compound & space group & case & observed & theory & remark & result \\
\hline
L12 TaIr3 & Pm-3m & +2.25% biaxial strain in the (001) plane & - & PBEsol & without LO-TO splitting & highest phonon wavenumber at q = 0 (without LO–TO splitting) 171 cm^-1 \\
LiNO3 (lithium nitrate) & R-3c & - & - & r2SCAN & - & theoretical energy gap 3.59 eV \\
Cu2MgSnS4 (copper magnesium tin sulfide) & P-3m1 & - & Cu2MgSnS4 (I-42m): band gap 1.6 eV & SCAN & - & theoretical energy gap 0.00 eV \\
Nb2CrSi6 & C222 & - & - & r2SCAN & - & DOS within ~0.2 eV of EF 0.383 states/eV per atom \\
CaB2PtO6 & R-3 & (10-10) in-plane biaxial strain of +1.5% & - & PBE & doubtful & mh* (harmonic average over directions) 2.365 mₑ \\
RbPF6 & R-3 & - & - & SevenNet-l3i5 (machine-learned potential) & - & cell volume per atom 15.5 Å³/atom \\
SbSI (antimony sulfoiodide) & Pnma & - & smallest direct gap 1.88 eV (paraelectric, along c, 298 K, E parallel to c, absorption edge) & LDA & - & theoretical minimum direct band gap 1.553 eV \\
In6GaSb7 & R3m & -1.6% biaxial strain in the (0001) plane & - & PET-OMAD-S (machine-learned potential) & - & ΔE vs. the undeformed cell 4.388 meV per atom; average in-plane stress (σxx + σyy)/2 (tensile > 0) -1.334 GPa \\
Cd3Al2Si3C2 & P-6m2 & at 3 GPa & - & r2SCAN+D3(BJ) & - & DOS within ~0.2 eV of EF 0.395 states/eV per atom \\
GdCo8Zn3 & R3m & - & - & PBE+U & - & max. atomic spin moment ms 7.040 μ_B \\
Ni3Hg2Ga & P4/mmm & - & - & r2SCAN & doubtful: it includes the strain energy of another functional's geometry & E_form 0.02 eV atom⁻¹ \\
Cu4SbAs & P4mm & +1.5% biaxial strain in the (001) plane & - & PET-MAD-S 1.6 (machine-learned potential) & - & cell volume per atom 15.3 Å³/atom \\
hexagonal close-packed osmium & - & - & volume 13.99 Å³/atom (diffraction) & PET-OMAD-S (machine-learned potential) & - & cell volume per atom 13.9 Å³/atom \\
Sr2HfPbO6 & P4/mmm & - & - & SevenNet-l3i5 (machine-learned potential) & - & cell volume per atom 14.9 Å³/atom \\
GeSi2O6 & C2 & (100) in-plane biaxial strain of +1% & - & PBE & - & theoretical energy gap 4.39 eV \\
ordered Sn0.125Si0.875 & Pmm2 & - & - & GFN1-xTB (tight binding) & - & G_Hill 40.35 GPa; Young's modulus E in the Hill approximation 104.2 GPa; Poisson's ratio (Hill) 0.292; calculated Vickers hardness (empirical relation) 6.092 GPa; longitudinal acoustic velocity (polycrystalline average) 6.938 km/s; S-wave velocity of the polycrystalline material 3.761 km/s \\